| formula | symmetry | case | theory | result | experiment |
|---|---|---|---|---|---|
| rhombohedral BaLi₄As₂ | R-3m | - | SevenNet-l3i5 (machine-learned potential) | elastic tensor component C44 17.22 GPa; Poisson's ratio νH in the Hill approximation 0.179; longitudinal sound speed in the polycrystalline material 3.985 km/s; isotropic aggregate VS 2.493 km/s; Debye temperature from elastic wave velocities 297.4 K | - |
| monoclinic Ag₂Sb₂SeS₅ | Cm | under 1.5 GPa | DFT-r2SCAN | a 14.24 angstrom; b-axis lattice constant 3.784 angstrom; c lattice constant 9.482 angstrom; ρ_calc 4.842 g/cm^3; average nearest-neighbour interatomic distance 2.481 angstrom; shortest Ag–neighbor distance in the first coordination shell 2.540 angstrom | - |
| trigonal ScInN₂ | P-3m1 | P-3m1 ordered phase, 25% dissimilar pairs | DFT-HSE06 | E_f -0.89 eV atom⁻¹ | - |
| orthorhombic C₂N₂S₂Se | Pnma | under biaxial strain of +3.6% in the (001) plane | r2SCAN+D3(BJ) | cell volume per atom 19.9 Å^3/atom | unstrained C2N2S2Se (Pnma): volume 20.37 Å³/atom (diffraction) |
| hexagonal BTe₃O₃F₁₅ | P6₃/m | - | TPSSh | calculated minimum direct energy gap 5.808 eV | - |
| monoclinic Ni₂F₅ | C2/c | - | DFT-r2SCAN | mean density of states in a window of roughly ±0.4 eV centred on EF 0.389 states/eV per atom; DOS spin polarization near EF 44.77 %; maximum site-projected spin moment 1.381 μB | - |
| orthorhombic Sn₃Au₂Ni₂ | Amm2 | - | DFT-HSE06 | mean density of states in a window of roughly ±0.2 eV centred on EF 0.421 states/eV per atom | - |
| rhombohedral PrRbSe₂ | R-3m | - | DFT-HSE06 | maximum site-projected spin moment 1.989 μB | - |